{"compound": "A-Gd2O3", "system": "-3% uniaxial strain along [11-20]", "method": "DFT-PBEsol", "net magnetic moment μ [μB per atom]": 2.80}
{"compound": "ordered FeAs0.5Sb0.5", "space_group": "Amm2, #38", "method": "LAK", "calculated bandgap energy [eV]": 0.00}
{"compound": "Hf2Zr2C3As", "space_group": "R-3m, #166", "method": "DFT (LDA)", "remark": "doubtful: it includes the strain energy of another functional's geometry", "heat of formation [eV/atom]": -1.00}
{"compound": "V3Co2NiSi3", "space_group": "P3m1, #156", "system": "-0.8% uniaxial strain along [1-100]", "method": "MACE-MPA-0 (machine-learned potential)", "atomic volume [Å^3/atom]": 13.6}
{"compound": "2H delafossite CuGaO2", "system": "+1% biaxial strain in the (0001) plane", "method": "DFT-PBE", "lowest zone-centre optic mode frequency (negative when imaginary) [1/cm]": 49.38, "mean electronic dielectric constant ε∞": 5.763, "long-wavelength refractive index n∞ averaged over polarisation directions": 2.401}
{"compound": "alpha-BiFeO3", "system": "at 6 GPa", "method": "WC", "calculated smallest valence-to-conduction band gap at the same k-point [eV]": 0.872}
{"compound": "L10 FePd", "system": "spins alternating (001) planes", "experiment": "FePd (P4/mmm): ordered moment = 3.01 μB (for Fe, extrapolated from room temperature to 0 K, by neutron diffraction)", "method": "DFT-PBE", "near-Fermi-level density of states (DOS, window half-width ≈ 0.4 eV) [states/eV per atom]": 1.002, "highest spin moment of any atom [Bohr magnetons]": 2.862}
{"compound": "Li4In2GaAs", "space_group": "R-3m", "method": "MACE-MPA-0 (machine-learned potential)", "isotropic shear modulus μ (Hill approximation) [GPa]": 11.67, "aggregate Young's modulus Y (VRH) [GPa]": 31.73, "elastic modulus C11 [GPa]": 65.35, "elastic modulus C12 [GPa]": 30.71, "elastic modulus C13 [GPa]": 19.66, "elastic modulus C33 [GPa]": 68.49}
{"compound": "Cd6ZnS7", "space_group": "I-4m2", "method": "Stillinger-Weber (force field)", "isotropic shear modulus μ (Hill approximation) [GPa]": 38.15, "aggregate Young's modulus Y (VRH) [GPa]": 95.55, "elastic modulus C11 [GPa]": 124.3, "elastic modulus C12 [GPa]": 29.44, "elastic modulus C13 [GPa]": 41.15, "elastic modulus C33 [GPa]": 106.6}
{"compound": "cubic K2SnBr6", "system": "-0.75% biaxial strain in the (001) plane", "method": "DFT-PBEsol", "atomic volume [Å^3/atom]": 32.1}
{"compound": "In5GaSb6", "space_group": "P3m1, #156", "method": "PET-OMat-S (machine-learned potential)", "lowest zone-centre optic mode frequency (negative when imaginary) [1/cm]": 22.09}
{"compound": "InGa2N3", "space_group": "P63mc, #186", "system": "-1% biaxial strain in the (0001) plane", "method": "GFN1-xTB (tight binding)", "strain energy [meV/atom]": 1.621, "mean in-plane stress σ∥ (positive = tensile) [GPa]": -1.849}
{"compound": "Rb3Mg2FeF9", "space_group": "P63/mmc", "method": "DFT-r2SCAN", "highest spin moment of any atom [Bohr magnetons]": 3.710}
{"compound": "IrMnSb", "space_group": "F-43m, #216", "system": "on the lattice of NiMnSb", "method": "DFT-PBEsol", "calculated bandgap energy [eV]": 0.00}
{"compound": "WMoCo6", "space_group": "P-6m2", "system": "+0.8% biaxial strain in the (11-20) plane", "method": "DFT-PBE", "a-axis length [angstrom]": 5.126, "c lattice constant [angstrom]": 4.120, "density [g/cm³]": 11.29, "average nearest-neighbor distance ⟨dNN⟩ [angstrom]": 2.493, "minimum first-shell coordination distance d_min of Co [angstrom]": 2.465, "first-shell Co bond distance (max.) [angstrom]": 2.641}
{"compound": "B2 RuSi", "system": "+3% biaxial strain in the (110) plane", "method": "DFT-r2SCAN", "remark": "doubtful", "near-Fermi-level density of states (DOS, window half-width ≈ 0.2 eV) [states/eV per atom]": 0.114}
{"compound": "Si2CO6", "space_group": "C2", "method": "DFT-PBE", "directional harmonic mean hole mass ⟨1/mh*⟩⁻¹ [mₑ]": 2.736}
{"compound": "ordered GaP0.25As0.75", "space_group": "P3m1, #156", "system": "on the lattice of In4PAs3", "experiment": "GaP0.25As0.75 (alloy, F-43m): band gap = 1.72 eV (film, photoluminescence)", "method": "TPSS", "calculated bandgap energy [eV]": 0.00}
{"compound": "rock-salt BaSe", "system": "at 1.5 GPa", "method": "vdW-DF2", "directional harmonic mean hole mass ⟨1/mh*⟩⁻¹ [mₑ]": 0.493}
{"compound": "berlinite AlPO4", "space_group": "P3221", "system": "at 15 GPa", "method": "DFT-PBE", "electron band mass [mₑ]": 0.47}
{"compound": "Re2S2SeTe", "space_group": "P3m1, #156", "method": "DFT (LDA)", "near-Fermi-level density of states (DOS, window half-width ≈ 0.2 eV) [states/eV per atom]": 0.825, "highest spin moment of any atom [Bohr magnetons]": 0.000}
{"compound": "Sn3Si4Ge7", "space_group": "R3m", "system": "R3m order with 43% unlike pairs", "method": "GFN1-xTB (tight binding)", "relative energy taking the R3m atomic ordering with 29% unlike-species pairs as zero [meV/atom]": -11.30}
{"compound": "Pt5InPb", "space_group": "P4/mmm, #123", "method": "DFT-PBE", "lowest zone-centre optic mode frequency (negative when imaginary) [1/cm]": 59.29}
{"compound": "CdZnW2O8", "space_group": "P2, #3", "system": "-1.5% uniaxial strain along [010]", "method": "DFT (LDA)", "strain energy [meV/atom]": 1.096, "σ (uniaxial, tension positive) [GPa]": -1.894}
{"compound": "Ge2SeTe", "space_group": "R-3m", "system": "at 1 GPa", "method": "DFT-PBE", "a-axis length [angstrom]": 4.108, "c lattice constant [angstrom]": 20.06, "density [g/cm³]": 5.981, "average nearest-neighbor distance ⟨dNN⟩ [angstrom]": 2.871, "minimum first-shell coordination distance d_min of Te [angstrom]": 2.966, "first-shell Te bond distance (max.) [angstrom]": 2.966}
{"compound": "Mg4S2SeTe", "space_group": "Imma, #74", "system": "Imma order with 46% unlike pairs", "method": "PET-OMat-S (machine-learned potential)", "atomic volume [Å^3/atom]": 20.8}
{"compound": "Cs2Sc2Co2O7", "space_group": "C2/m", "method": "DFT-r2SCAN", "highest spin moment of any atom [Bohr magnetons]": 2.870}
{"compound": "AuScZn2", "space_group": "Fm-3m, #225", "system": "on the lattice of AuAgZn2", "method": "DFT-PBEsol", "average nearest-neighbor distance ⟨dNN⟩ [angstrom]": 2.702, "⟨d⟩ from the Sc site to its 8 NNs [angstrom]": 2.702}
{"compound": "ordered CdS0.5Te0.5", "space_group": "P4/mmm, #123", "method": "CHGNet 0.3.0 (machine-learned potential)", "remark": "without LO-TO splitting", "highest-frequency Γ mode without LO–TO splitting [1/cm]": 98}
{"compound": "FeCo2Pt2", "space_group": "I4/mmm, #139", "system": "on the lattice of FeCo2Ni2", "method": "DFT-PBE", "net magnetic moment μ [μB per atom]": 1.06}
{"compound": "ordered Ge0.25Si0.75", "space_group": "P3m1, #156", "method": "HSEsol", "calculated bandgap energy [eV]": 0.84}
{"compound": "GeC", "space_group": "R-3m, #166", "system": "at 4.5 GPa", "method": "DFT (LDA)", "directional harmonic mean hole mass ⟨1/mh*⟩⁻¹ [mₑ]": 0.696}